First-principles data

compound; space group; case; method; remark; result; observed
Co; Im-3m; -; SevenNet-0 (machine-learned potential); -; volume per atom 10.9 Å³/atom; Co (Fm-3m): volume = 11.13 Å³/atom (diffraction)
SnSi5C6; P3m1; +1.5% uniaxial strain along [11-20]; PBE; -; me* 0.39 m_e; -
CoCu; P4/nmm, no. 129; -; WC; -; "density of electronic states g(E) within roughly 0.2 eV on either side of the Fermi level 0.935 states/eV per atom; ⟨vF⟩ 3.119 10⁵ m/s; spin polarisation near the Fermi level -59.24 %; largest atomic spin magnetic moment 1.449 μ_B"; -
WMo3; C2/m; -1.5% biaxial strain in the (010) plane, other dimensions held; PET-OMat-S (machine-learned potential); -; "E(ε) − E(0) 13.87 meV per atom; average in-plane normal stress (+ tensile, − compressive) -9.718 GPa"; -
MnFeTi4O8; F-43m, no. 216; +1% (001) biaxial strain; SevenNet-0 (machine-learned potential); -; "E(ε) − E(0) 0.705 meV per atom; average in-plane normal stress (+ tensile, − compressive) 1.039 GPa"; -
stannite-type copper manganese tin sulfide; -; +1% (110) biaxial strain; MACE-MPA-0 (machine-learned potential); -; volume per atom 20.8 Å³/atom; -
ZnTeO4; P2/c, no. 13; -; PBEsol; -; mh* (harmonic average over directions) 1.443 m_e; -
tetragonal hafnium dioxide; -; -; LDA; -; "a 3.527 Å; unit-cell edge length c 5.075 Å; ρ 11.07 g/cm3; avg. NN distance rNN 2.051 Å; d_min(O–first shell) 2.051 Å; longest O–neighbour distance in the first coordination sphere 2.537 Å"; HfO2 (phase not stated): density = 10.108 g/cm³ (X-ray diffraction)
iron monosilicide; Pm-3m, no. 221; -; SevenNet-l3i5 (machine-learned potential); -; compression modulus 228 GPa; bulk modulus = 225 GPa (powder, experimental equation of state to 67 GPa)
TaMo3S8; Imm2; -0.75% biaxial strain in the (010) plane; r2SCAN+D3(BJ); -; volume per atom 18.0 Å³/atom; -
PbCdSeTe; Amm2; -; PBE; -; density of electronic states g(E) within roughly 0.2 eV on either side of the Fermi level 0.119 states/eV per atom; -
Sr2TiMnO6; Fm-3m, no. 225; -; LDA; doubtful; me* 0.49 m_e; -
Pd3Co3Si2Ge; Pm, no. 6; -; MACE-MPA-0 (machine-learned potential); -; compression modulus 181 GPa; -
WMoO4; P-6m2, no. 187; under uniaxial strain of +0.5% in the [1-100] direction; LDA; -; volume per atom 10.8 Å³/atom; -
aluminum nitride; -; nanosheet; SCAN; -; conduction band minimum below the vacuum level 2.14 eV; -
L10 NiFe; -; -1% (001) biaxial strain; EAM (force field); without LO-TO splitting; maximum zone-center phonon frequency (no LO-TO splitting) 504 cm⁻¹; -
TaAl; Cmmm, no. 65; lattice fixed to that of WAl; PBE; -; "density of electronic states g(E) within roughly 0.2 eV on either side of the Fermi level 0.444 states/eV per atom; ⟨vF⟩ 5.881 10⁵ m/s"; -
silver(I) selenide; I4/mmm, no. 139; +0.5% (001) biaxial strain; PBE; -; "a 4.583 Å; unit-cell edge length c 6.369 Å; ρ 7.318 g/cm3; avg. NN distance rNN 2.790 Å; d_min(Ag–first shell) 2.790 Å; longest Ag–neighbour distance in the first coordination sphere 2.790 Å"; unstrained Ag2Se (P212121): density = 8 g/cm³
half-Heusler VFeSb; -; lattice fixed to that of NbFeSb; PBE; without LO-TO splitting; maximum zone-center phonon frequency (no LO-TO splitting) 231 cm⁻¹; -
Ti2Ni2GaP; R3m, no. 160; -; PBE; without LO-TO splitting; maximum zone-center phonon frequency (no LO-TO splitting) 313 cm⁻¹; -
Cs2TaNbO6; Pmm2; -3.6% biaxial strain in the (001) plane; PET-MAD-S 1.6+D3(BJ) (machine-learned potential); -; volume per atom 17.3 Å³/atom; -
AuGaS2; C2/m; -; PBE; -; formation energy from the elements -0.16 eV/atom; -
WReS3Se; -; nanosheet, in-plane uniaxial ε = +3%, ⊥ shortest lattice translation; MS2; doubtful; electron work function 4.66 eV; -
tetragonal BiOCl; P4/nmm; +4.5% uniaxial strain along [110]; revPBE+D3(BJ); -; "E(ε) − E(0) 14.72 meV per atom; axial stress under uniaxial loading (tensile positive) 5.401 GPa"; -